elpasolite cesium silver bismuth bromide was studied in r²SCAN+rVV10, averaged at 300 K, where its average hole effective mass equals 0.41 m_e.
Na10K11Cl21 (space group C2/m, No. 12) was studied in r²SCAN+rVV10, where its magnetization M equals 0.00 Bohr magnetons per atom.
Within r²SCAN, Cu4RbPoS2 (space group R-3m, No. 166) is found to have a formation energy per atom of -0.35 eV per atom.
Within r²SCAN, ZrSeS (space group P3m1, No. 156) is found to have a hole effective mass in the heaviest direction of 5.42 m_e, a VB1–VB2 splitting at the VBM of 0.00 eV, a closest approach in energy of the next band to the lowest conduction band in the vicinity of the CBM of 1.96 eV, a minimum VB1–VB2 splitting over states near the VBM of 0.00 eV and an average effective mass of the heavier carrier of 0.71 m_e.
Ga6NbZr (space group P4/mmm, No. 123) was studied in phonons alone in r²SCAN, at 300 K, where its r2SCAN electron mean free path at 300 K equals 18.0 nm.
SrLi2Si (space group Pmmn, No. 59) was studied in r²SCAN, where its density equals 2.37 g/cc, its energy relative to competing phases equals -35 meV atom⁻¹, its cohesive energy (E_coh) equals 2.76 eV per atom and its total DOS at the Fermi energy equals 0.09 per eV per atom.
Na4OI2 (space group I4/mmm) was studied in r²SCAN (remark: without LO-TO splitting), where its top zone-centre optical mode equals 380 cm-1.
Within r²SCAN+rVV10, Cu2SiTe3 (space group Imm2, No. 44) is found to have a density of 5.81 g/cc, an energy relative to competing phases of 21 meV atom⁻¹, a cohesive energy (E_coh) of 3.52 eV per atom and a total DOS at the Fermi energy of 0.12 per eV per atom. Experimentally, Cu2SiTe3 (phase not stated) has a density of 5.47 g/cm³.
Rb2GeO3 (space group Cmc21, No. 36) was studied in r²SCAN, where its calculated smallest direct band-gap energy E_g,dir equals 3.65 eV.
Within r²SCAN+rVV10, AuKC3 (space group P-3m1, No. 164) is found to have an average volume per atom of 16.6 Å³/atom.
Within LDA, MgLa2O4 (space group Cmce, No. 64) is found to have a magnetization M of 0.00 Bohr magnetons per atom.
Within r²SCAN+rVV10, K2SO3 (space group P-3m1) is found to have a magnetization M of 0.00 Bohr magnetons per atom.
Ga2NaRbAs2 (space group P-6m2, No. 187) was studied in r²SCAN, where its magnetization M equals 0.00 Bohr magnetons per atom.
Within r²SCAN, xenotime-type lutetium phosphate (remark: without LO-TO splitting) is found to have a top zone-centre optical mode of 1068 cm-1. Experimentally, it has a highest zone-centre phonon of 1069 cm⁻¹ (single crystal, polarized micro-Raman at room temperature).
olivine-type Ca2SiSe4 was studied in HSE06, where its calculated smallest direct band-gap energy E_g,dir equals 3.46 eV.
Sr2P2S6 (space group P21/c, No. 14) was studied in r²SCAN+rVV10, where its density equals 3.02 g/cc, its energy relative to competing phases equals -75 meV atom⁻¹ and its cohesive energy (E_coh) equals 4.29 eV per atom.
AlBiBr6 (space group R3, No. 146) (temperature: 300, bands: hse06, carriers: holes, doping: 19) was studied in perturbation theory (r²SCAN), where its ε_inf specified in the AMSET settings equals 4.2.
SnCuLaH (space group P-3m1, No. 164) was studied in r²SCAN, where its average volume per atom equals 19.1 Å³/atom.
Within r²SCAN, nickel(II) hydroxide (space group P41212, No. 92) is found to have a density of 4.34 g/cc, an energy relative to competing phases of 22 meV atom⁻¹ and a cohesive energy (E_coh) of 4.08 eV per atom. In experiments on Ni(OH)2 (theophrastite, P-3m1), the density is 3.95 g/cm³ (calculated from X-ray cell).
InMg2 (space group P-62m, No. 189) was studied in PBEsol, where its logarithmically averaged phonon energy ħω_log equals 10.5 meV, its clean-limit London penetration depth equals 37 nm, its ξ_clean equals 3304 nm and its λ_ep⟨(ħω)²⟩ equals 104 meV².
Within r²SCANh, In3AsSe3 (space group Amm2) is found to have a magnetization M of 0.00 Bohr magnetons per atom.
Within r²SCAN, averaged at 300 K, Ruddlesden-Popper strontium orthostannate (space group I4/mmm, No. 139) is found to have an average hole effective mass of 1.66 m_e.
Within r²SCAN, W2Zn3Ca3O12 (space group Ia-3d, No. 230) is found to have a density of 5.92 g/cc, an energy relative to competing phases of 11 meV atom⁻¹ and a cohesive energy (E_coh) of 5.57 eV per atom.
Within Boltzmann equation in PET-MAD, on a structure that the potential relaxed and DFT didn't, Ag2CuRb3P2 (space group C2/m, No. 12) (temperature: 300) is found to have an isotropic average of the lattice thermal conductivity κ_l at 300 K from MLP-based BTE calculations of 0.69 W/m·K, a phonon thermal conductivity in the direction of highest conductivity at 300 K from Boltzmann transport calculations with an ML potential of 0.75 W/m·K, a lattice thermal conductivity along the least conductive direction at 300 K (BTE, machine-learned potential) of 0.64 W/m·K, a highest-to-lowest directional ratio of lattice thermal conductivity κ_l at 300 K obtained by solving the BTE with a machine learning potential (MLP) of 1.17, a Tr(κ_L)/3 of the isotope-pure crystal at 300 K from the phonon Boltzmann equation with an ML interatomic potential of 0.69 W/m·K and a phonon ⟨Γ/ω⟩ at 300 K (MLIP, BTE) of 5.3 %.